Simulation summary

- K4Cu3Ag in Pmm2: AM05 volume 32.1 Å³/atom
- ScSb2Se4Br in C2/m: PBEsol transverse speed of sound in a polycrystal 1.657 km/s, elastic Debye temperature 185.7 K
- Nb2CrCN2 in Pm: AM05 volume 9.9 Å³/atom
- KNaPb2Br6 in R3, +0.8% uniaxial strain along [1-100]: r2SCAN volume 36.1 Å³/atom
- RbNaZnO2 in C2/c: r²SCAN+D3(BJ) hole mass (harmonic mean over directions) 1.612 m_e
- zincblende aluminum nitride, uniaxial strain ε = -2% along [110]: GW (G0W0 from HSE06) theoretical smallest direct gap 6.449 eV [lab value: AlN (F-43m): smallest direct gap = 5.93 eV (film, spectroscopic ellipsometry)]
- AlNb2W3 in P4/mmm: r2SCAN density of states within about 0.2 eV of the Fermi level 0.682 states/eV per atom
- In2Ga2AlP5 in I-4m2: GFN1-xTB (tight binding) (remark: without LO-TO splitting) highest zone-center phonon 389 cm-1
- ZnC4H4SeS3 in P1: r2SCAN highest zone-centre vibration of the computed cell 3083 cm⁻¹, energy of mixing from ZnC4H4S4 and ZnC4H4Se4 in the C2 structure 1.291 meV/atom
- TiSi5C6 in R3: GFN1-xTB (tight binding) (remark: without LO-TO splitting) highest zone-center phonon 724 cm-1
- ZrCuSi2 in P4/nmm, fixed ZrCuGe2 cell: MACE-MPA-0 (machine-learned potential) lowest optical phonon at the zone centre (negative if imaginary) 114.7 cm⁻¹
- Ti3SnH in Pm-3m: LDA volume 13.6 Å³/atom
- LaPtSi in I41md: PBEsol lowest optical phonon at the zone centre (negative if imaginary) 66.91 cm⁻¹
- TaNi3 in Pm-3m: PBEsol (remark: without LO-TO splitting) highest zone-center phonon 243 cm-1
- Pb4Sn2SeSTe4 in C2: HSE06 volume 31.8 Å³/atom
- Cu2SnGeAs4 in I-4: rVV10 (remark: doubtful: it includes the strain energy of another functional's geometry) energy of mixing from CuGeAs2 and CuSnAs2 in the I-42d structure 2.817 meV/atom
- BaAgBiSe3 in P21/m: mTASK theoretical smallest direct gap 1.767 eV
- Ba6PtAg in Amm2: r2SCAN formation energy -0.30 eV/atom
- MgSnTe2 in P3m1: SevenNet-l3i5 (machine-learned potential) volume 35.6 Å³/atom
- Ba2AuO2Cl in R-3m: PBEsol long-wavelength refractive index (mean over directions) 1.946, birefringence (extraordinary less ordinary index) -0.016
- HfPd3Zn2 in P4/mmm, on the lattice of NbPd3Zn2: r2SCAN resistivity times mean free path, ρλ (along c) 11.90 10⁻¹⁶ Ω m²
- Mo3Pt in P2/m: PBEsol density of states within about 0.2 eV of the Fermi level 0.853 states/eV per atom, mean Fermi velocity 3.896 10⁵ m/s
- Ga3AlPAs3 in Amm2, +0.75% equibiaxial strain in (001): PET-OMAD-S+D3(BJ) (machine-learned potential) (remark: without LO-TO splitting) highest zone-center phonon 376 cm-1
- HgZn4Te5 in R3m: HSE06 lowest optical phonon at the zone centre (negative if imaginary) 23.26 cm⁻¹
- LaCuO2 in P63/mmc, +1% equibiaxial strain in (0001): PBEsol+D3(BJ) volume 17.6 Å³/atom [lab value: unstrained LaCuO2 (R-3m): volume = 18.10 Å³/atom (diffraction)]
- zinc antimony nitride in Cmc21, fixed Zn2PN3 cell: PBEsol (remark: doubtful) static dielectric constant 11.0
- barium carbonate in Ama2: PBEsol lowest optical phonon at the zone centre (negative if imaginary) 35.04 cm⁻¹
- Ti2WC2Si in P-6m2: HSE06 formation energy -0.68 eV/atom
- Mg2SiTe4 in I-42m: PBEsol elastic constant C33 24.06 GPa, elastic constant C44 14.40 GPa, Poisson's ratio (Hill average) 0.334, longitudinal speed of sound in a polycrystal 2.869 km/s, transverse speed of sound in a polycrystal 1.431 km/s, elastic Debye temperature 148.2 K
- Zn3CdO2SeS in P1: r²SCAN+D3(BJ)-ATM (remark: doubtful) mean electronic relative permittivity 5.861, long-wavelength refractive index (mean over directions) 2.421
- Ca4TeO3 in Pm-3m: PBEsol formation energy -2.03 eV/atom
- Pt2CoAl3 in P4/mmm, uniaxial strain ε = +0.75% along [110]: PET-OMAD-S (machine-learned potential) energy relative to the unstrained cell 0.377 meV/atom, uniaxial stress, positive in tension 1.260 GPa